GGA-PBEsol gives AgCu$_{5}$Al$_{2}$ (No. 166) a DOS near E$_{F}$ (about ±0.2 eV) of 0.267 states/eV per atom. r2SCAN meta-GGA predicts that L12 Ni3Fe (Pm-3m) has a DOS near E$_{F}$ (about ±0.2 eV) of 0.591 states/eV per atom, a spin polarisation in the vicinity of the Fermi level of -57.73 % and a largest local magnetic moment (spin contribution) of 3.169 Bohr magnetons. In the lab, it shows an ordered moment of 3 μB (for Fe, ordered alloy, approximate value, neutron scattering). GGA-PBE gives CoPdF$_{4}$ (No. 65) (+1.5% equibiaxial strain in (001), other strain components zero) a DOS near E$_{F}$ (about ±0.2 eV) of 1.194 states/eV per atom, a spin polarisation in the vicinity of the Fermi level of -55.08 %, a largest local magnetic moment (spin contribution) of 2.609 Bohr magnetons, an energy relative to the unstrained structure of 2.577 meV per atom and a mean in-plane stress σ$_{∥}$ (positive = tensile) of 2.664 GPa. r2SCAN meta-GGA predicts that Bi2RuFeO6 (R3) has a DOS near E$_{F}$ (about ±0.2 eV) of 0.596 states/eV per atom, a spin polarisation in the vicinity of the Fermi level of 2.03 % and a largest local magnetic moment (spin contribution) of 3.924 Bohr magnetons. r2SCAN meta-GGA gives a free-standing 2D crystal of Ti$_{2}$Sn$_{2}$WSe$_{10}$ a DOS near E$_{F}$ (about ±0.2 eV) of 0.342 states/eV per atom. rev-vdW-DF2 predicts that CuSn$_{3}$O$_{4}$ (No. 99) (+1% (001) biaxial strain) has a DOS near E$_{F}$ (about ±0.2 eV) of 0.225 states/eV per atom, an energy relative to the unstrained structure of 1.802 meV per atom and a mean in-plane stress σ$_{∥}$ (positive = tensile) of 1.826 GPa. GGA-PBEsol gives SnSi2CGe2 (Imm2) (+2.4% biaxial strain in the (001) plane, other dimensions held) a DOS near E$_{F}$ (about ±0.2 eV) of 0.223 states/eV per atom and a mean in-plane stress σ$_{∥}$ (positive = tensile) of 4.186 GPa. r2SCAN meta-GGA gives TiCo$_{4}$Al (No. 216) a DOS near E$_{F}$ (about ±0.2 eV) of 1.066 states/eV per atom. r2SCAN meta-GGA gives Ba$_{2}$NbSnO$_{6}$ (No. 123) (remark: doubtful) a DOS near E$_{F}$ (about ±0.2 eV) of 0.253 states/eV per atom. GGA-PBE predicts that ordered In$_{0.5}$Al$_{0.5}$Bi (No. 156) (remark: doubtful) has a DOS near E$_{F}$ (about ±0.2 eV) of 0.040 states/eV per atom. rVV10 gives CrNbS$_{4}$ (No. 187) (+1% (0001) biaxial strain) (remark: doubtful) a DOS near E$_{F}$ (about ±0.2 eV) of 0.541 states/eV per atom, an energy relative to the unstrained structure of 2.009 meV per atom and a mean in-plane stress σ$_{∥}$ (positive = tensile) of 1.985 GPa. GGA-PBEsol predicts that AlTaC$_{2}$ (No. 123) has a DOS near E$_{F}$ (about ±0.2 eV) of 0.224 states/eV per atom, a mean Fermi velocity ⟨v$_{F}$⟩ of 4.982 10⁵ m/s, a Hill-averaged shear modulus G$_{H}$ of 179.0 GPa, an E$_{Hill}$ of 440.3 GPa, an elastic stiffness constant C$_{11}$ of 532.7 GPa and an elastic stiffness constant C$_{12}$ of 176.2 GPa. GGA-PBEsol gives ZrVWC$_{2}$ (No. 160) (+2.4% equibiaxial strain in (0001), other strain components zero) a DOS near E$_{F}$ (about ±0.2 eV) of 0.330 states/eV per atom, an energy relative to the unstrained structure of 21.00 meV per atom and a mean in-plane stress σ$_{∥}$ (positive = tensile) of 11.34 GPa. DFT-LDA gives Na4OsN2S (P4/mmm) a DOS near E$_{F}$ (about ±0.2 eV) of 0.169 states/eV per atom. GGA-PBEsol gives Nb$_{2}$W$_{3}$ (No. 139) a DOS near E$_{F}$ (about ±0.2 eV) of 0.509 states/eV per atom. vdW-DF-C09 predicts that HfPtTe$_{4}$ (No. 10) has a DOS near E$_{F}$ (about ±0.2 eV) of 0.393 states/eV per atom. vdW-DF gives Hf2ZrS5Te (P3m1) (+2.4% biaxial strain in the (0001) plane, other dimensions held) (remark: doubtful) a DOS near E$_{F}$ (about ±0.2 eV) of 0.127 states/eV per atom. WC gives Fe6CoNi (P4/mmm) a DOS near E$_{F}$ (about ±0.2 eV) of 0.872 states/eV per atom, a spin polarisation in the vicinity of the Fermi level of -33.79 % and a largest local magnetic moment (spin contribution) of 2.577 Bohr magnetons. SCAN gives HfPt3Si4 (Pm) a DOS near E$_{F}$ (about ±0.2 eV) of 0.447 states/eV per atom. DFT-LDA gives FeNi2Ge (P4/mmm) (-1% biaxial strain in the (001) plane) (remark: not the ground state) a DOS near E$_{F}$ (about ±0.2 eV) of 0.825 states/eV per atom, a mean Fermi velocity ⟨v$_{F}$⟩ of 1.823 10⁵ m/s, a spin polarisation in the vicinity of the Fermi level of -71.80 % and a largest local magnetic moment (spin contribution) of 1.972 Bohr magnetons. GGA-PBEsol predicts that Fe$_{3}$Ni$_{2}$ (No. 139) (remark: doubtful) has a DOS near E$_{F}$ (about ±0.2 eV) of 1.468 states/eV per atom and a spin polarisation in the vicinity of the Fermi level of -74.67 %. GGA-PBE gives Fe$_{2}$AlB$_{2}$ MAB phase (+1% (100) biaxial strain) a DOS near E$_{F}$ (about ±0.2 eV) of 0.372 states/eV per atom, a spin polarisation in the vicinity of the Fermi level of -5.78 %, a largest local magnetic moment (spin contribution) of 1.392 Bohr magnetons, an energy relative to the unstrained structure of 2.143 meV per atom and a mean in-plane stress σ$_{∥}$ (positive = tensile) of 3.852 GPa. In the lab, unstrained Fe2AlB2 (orthorhombic Fe2AlB2 type, Cmmm) shows an ordered moment of 1.4 μB (for Fe, neutron powder diffraction). PBE+D3(BJ) predicts that TiMoS$_{2}$Se$_{2}$ (No. 156) (remark: doubtful) has a DOS near E$_{F}$ (about ±0.2 eV) of 0.197 states/eV per atom. WC gives TaWRu2Co2 (Imm2) a DOS near E$_{F}$ (about ±0.2 eV) of 1.436 states/eV per atom, a spin polarisation in the vicinity of the Fermi level of -1.56 % and a largest local magnetic moment (spin contribution) of 0.265 Bohr magnetons.